First-principles data

Formula	Space group	Case	Functional	Remark	Result	observed
Bi2SbGaTe6	Cm	biaxially strained by +1.5% in the (100) plane	rev-vdW-DF2	-	volume 32.9 Å³/atom	-
CuZnSTe	R3m	-	DFT (r2SCAN)	-	calculated band gap 0.00 eV	-
WMo2S6	-	sheet, +1.2% biaxial strain in its plane	DFT (PBE)	-	mean electron mass 0.38 m_e	-
SnC3O8	C2	-	WC	doubtful	hole mass (harmonic mean over directions) 3.606 m_e	-
InGaAl2N4	I-4	-1.2% uniaxial strain along [100]	DFT-LDA	-	volume 11.4 Å³/atom	-
LuSi	Cmcm	-	DFT (r2SCAN)	-	energy of formation -0.86 eV/atom	-
BSnN2Cl	I-4m2	-	DFT (r2SCAN)	doubtful	hole mass (harmonic mean over directions) 1.539 m_e	-
GeZrO3	Amm2	-	PET-OMat-S (machine-learned potential)	-	volume 14.5 Å³/atom	-
BaO2	Pnma	-	HSE06@PBE	-	calculated smallest direct gap 5.279 eV	-
MgCd2HgS4	Cm	-	DFT (r2SCAN)	-	mean distance from the S site to its 4 nearest neighbours 2.530 Å	-
Cd3SeTe2	P3m1	-	DFT (PBE)	-	volume 34.0 Å³/atom	-
SnGeO4	P2/c	biaxially strained by +1% in the (001) plane	rigid-ion Morse (force field)	-	energy relative to the unstrained cell 2.738 meV/atom; mean in-plane stress, positive in tension 4.092 GPa	-
Y6GaAlN8	P3m1	-	DFT (PBEsol)	-	mean electron mass 0.38 m_e	-
PtPd2Co3Si3	Amm2	-	DFT (PBEsol)	-	net moment 0.18 μB/atom	-
W2Mo2S3Se5	P3m1	biaxially strained by +1.6% in the (0001) plane, cell otherwise fixed	DFT (PBE)	-	calculated smallest direct gap 0.847 eV	-
Y2InGaO6	R3	-	hybrid DFT (HSE06)	-	calculated smallest direct gap 4.666 eV	-
cubic BaZrO3	Pm-3m	at 3 GPa	DFT (PBE)	-	lattice constant a 4.209 Å; density 6.159 g/cm³; mean distance to the nearest neighbour 2.279 Å; shortest distance from Ba to its first shell of neighbours 2.976 Å; longest distance from Ba to its first shell of neighbours 2.976 Å; change in volume -1.904 %	BaZrO3 (Pm-3m) at ambient pressure: a = 4.19 Å, density = 6.26 g/cm³ (pycnometry)
TaCrMo2N4	P-6m2	-1.5% uniaxial deformation along [11-20]	DFT (r2SCAN)	-	volume 9.7 Å³/atom	-
In2Au2O3S3	C2	biaxially strained by +2% in the (100) plane, cell otherwise fixed	PBE+D3(BJ)	-	calculated band gap 0.31 eV	-
Hf3Zr2N5	R-3m	biaxially strained by -1% in the (0001) plane	DFT (PBE)	-	density of states within about 0.2 eV of the Fermi level 0.332 states/eV per atom; energy relative to the unstrained cell 3.483 meV/atom; mean in-plane stress, positive in tension -4.645 GPa	-
Mg2Al5	C2/m	-	DFT-LDA	-	volume 17.4 Å³/atom	-
alpha-NaVO3	-	-	hybrid DFT (HSE06)	-	calculated band gap 4.81 eV	band gap = 3.1 eV (powder, 295 K, diffuse reflectance)
BaVBi2	I4/mmm	-	SevenNet-l3i5 (machine-learned potential)	-	volume 33.2 Å³/atom	-
rhombohedral perovskite KNbO3	-	-	B3PW91	-	calculated band gap 3.70 eV	-
BiSbS3	R3m	-1.5% uniaxial deformation along [1-100]	PBE+D3(BJ)	-	volume 24.3 Å³/atom	-
Ta4CN3	Pm-3m	-	SevenNet-l3i5 (machine-learned potential)	-	volume 10.9 Å³/atom	-
PbFe2TiO6	R3	at the lattice parameters of PbFe2SnO6	HSE03	-	calculated band gap 2.29 eV	-
RuCoNi	Cm	+2.4% biaxial strain in the (100) plane	SevenNet-0 (machine-learned potential)	-	energy relative to the unstrained cell 6.232 meV/atom; mean in-plane stress, positive in tension 3.293 GPa	-
GdInO3	C2/m	-	SevenNet-l3i5 (machine-learned potential)	-	volume 14.9 Å³/atom	GdInO3 (P63cm): volume = 14.27 Å³/atom (273 K, diffraction)
Sc4AlN5	R-3m	-	DFT (PBE)	doubtful: it includes the strain energy of another functional's geometry	energy of formation -1.73 eV/atom	-
Cu2Al3	Immm	ε = +1.6% along [100], all other strain components zero	PBE+D3(BJ)	-	calculated band gap 0.00 eV	-
TiGeO4	P-421m	at the lattice parameters of SnGeO4	DFT (PBE)	-	lowest optical phonon at the zone centre (negative if imaginary) -161.2 cm⁻¹	-